First-principles data

Task: estimate the DFT-r2SCAN result for ordered CdTe0.75Se0.25 (Pmm2).
Answer: G 14 GPa and E 39 GPa

As measured, PbS (Fm-3m) has a band gap of 0.42 eV (NaCl type).
Q: What does DFT-HSE06 give for galena (PbS) (Fm-3m)?
A: The calculated electronic band gap is 0.87 eV.

Q: What does HSEsol give for Mg8Cd7SnTe4Se12 (P1)?
A: The calculated electronic band gap is 1.44 eV.

Q: What does DFT-r2SCAN give for Nd2CoRuSi2 (P-4m2)?
A: The bulk elastic modulus is 81 GPa.

Q: What does DFT-r2SCAN give for Ba2PbO3 (P2_1/c)?
A: The formation energy per atom is -2.31 eV/atom.

Q: What does r2SCAN+rVV10 give for Si7C (P-43m)?
A: The volume per atom is 17.2 A^3/atom.

Task: estimate the r2SCAN+rVV10 result for Li13Mg3 (Amm2).
Answer: elongation of the crystal's equilibrium form 1.02, flatness of the Wulff construction 1.004, mean surface energy of the equilibrium morphology 0.62 J/m2, formation energy of a 5-nanometer particle 0.086 eV/atom and sphericity of the Wulff shape 0.96

Q: What does DFT-r2SCAN give for ZrPd2Cu (I4/mmm)?
A: The formation energy per atom is -0.61 eV/atom.

Q: What does DD-r2SCANH with spin-orbit coupling give for AgMg2InSe4 (Pmn2_1)?
A: The DD-r²SCANH direct–fundamental gap difference E_g,dir − E_g is 0.00 eV.

Experimentally, CePd2Ga3 (P6/mmm) has a volume of 17.88 Å³/atom (diffraction).
Q: What does DFT-r2SCAN give for CePd2Ga3 (P6/mmm)?
A: The volume per atom is 17.9 A^3/atom.

Task: estimate the r2SCAN+rVV10 result for cubic PbTiO3 (Pm-3m).
Answer: total magnetic moment per atom 0.00 μB per atom

In experiments on SnS (Pnma), the cohesive energy is 682 kJ/mol (heats of formation). In experiments on SnS (orthorhombic, Pnma), the density is 5.08 g/cm³.
Task: estimate the r2SCAN+rVV10 result for beta-tin(II) sulfide (Cmcm).
Answer: volumetric mass density 5.25 g/cm^3, E_hull (compound itself excluded from the hull) 23 meV per atom and cohesive energy of the solid 3.77 eV/atom